Simulation summary

When Al_Ir (next to 3 Ni, 1 Ru and 6 Si) in RuIr3Ni2Si3 [P3m1, no. 156] (site fraction 1/12) is calculated with DFT-PBEsol, the density of electronic states g(E) within roughly 0.4 eV on either side of the Fermi level is 0.699 states/eV per atom. When the (010) surface of ordered Hf0.5Zr0.5O2 [P21/m, no. 11] (7.1 Å thick film) is calculated with DFT-PBE, the ionization potential (IP) is 5.93 eV. When a sheet of CaHBr [P4/nmm] (1 layer) is calculated with r2SCAN+D4 (remark: doubtful: it includes the strain energy of another functional's geometry), the ΔHf is -1.60 eV per atom. We ran DFT-PBEsol on C40 tantalum disilicide [P6222, no. 180] (remark: doubtful: it includes the strain energy of another functional's geometry) and found that its ΔHf is -0.57 eV per atom. In the lab, it shows a formation enthalpy of -28.466 kcal/mol (298 K). We ran DFT-PBE on Li4Na3AgS4 [P-43m] and found that its volume per atom is 19.4 Å^3/atom. When D019 Mn3Sn is calculated with DFT (LDA), the density of electronic states g(E) within roughly 0.4 eV on either side of the Fermi level is 0.976 states/eV per atom, the electron spin polarization in an energy window around EF is -41.00 % and the largest local magnetic moment (spin contribution) is 3.604 μ_B. Measurements on Mn3Sn (P63/mmc) find an ordered moment of 2.54 μB (single crystal, for Mn, single-crystal neutron diffraction at 300 K). We ran DFT-PBEsol on AuInTe2 [P3m1, no. 156] and found that its Debye temperature (elastic) is 129.7 K. We ran DFT (r2SCAN) on neutral Va_Ti in cubic strontium titanate (cell size N_atoms = 35) and found that its average displacement of first-nearest-neighbor atoms away from the defect site is 0.164 Å and its maximum host-atom displacement is 0.294 Å. When the (010) surface of Ti2TaMo3 [Cmmm, no. 65] (6.9 Å thick film) is calculated with WC, the electron work function is 4.38 eV. We ran AM05 on a sheet of 2H-WSSe [P63mc, no. 186] (1-layer slab) (remark: doubtful) and found that its ionization potential (IP) is 5.71 eV. We ran DFT (r2SCAN) on the (110) surface of ordered Hf0.5Ti0.5GeSi [F222, no. 22] (8.6 Å thick film) and found that its specific surface energy is 1.93 J m⁻². When Ru2FeSn [Fm-3m] is calculated with DFT-PBEsol, the volume per atom is 14.5 Å^3/atom. In the lab, it shows a volume of 14.91 Å³/atom (diffraction).